Simulation summary

When LiNbIrAl (space group P4/nmm) is calculated with optPBE-vdW, the DOS within ~0.4 eV of E<sub>F</sub> is 0.579 states/eV per atom and the energy relative to the F-43m ordering is 397.6 meV/atom.

We ran GLLB-SC on BaBiSe2F (space group P4/nmm) (+1% uniaxial strain along [110]) and found that its computed energy band gap is 1.45 eV.

When Sn5HgSe6 (space group C2/m) is calculated with r2SCAN, the computed energy band gap is 0.00 eV.

We ran PET-MAD-S 1.6 (machine-learned potential) on SnSc<sub>2</sub>N (space group P6<sub>3</sub>/mmc) and found that its bulk modulus is 108 GPa.

When Se (selenium) (space group P-1) (at 1 GPa) is calculated with HSE12, the computed min. direct gap is 2.020 eV and the median of the optical transition energies is 4.175 eV. As measured, Se (P3221) at ambient pressure has a smallest direct gap of 1.95 eV (at an unstated temperature).

When BiTaLi<sub>6</sub>O<sub>8</sub> (space group Fmm2) (-3% uniaxial strain along [010]) is calculated with HSE06, the electron band mass is 1.09 m₀.

We ran LDA on AuVTi<sub>2</sub> (space group P4<sub>2</sub>/mmc) and found that its computed energy band gap is 0.00 eV.

We ran r2SCAN on Au<sub>6</sub>MnTa (space group C2/m) and found that its net spin moment is 0.55 Bohr magnetons per atom.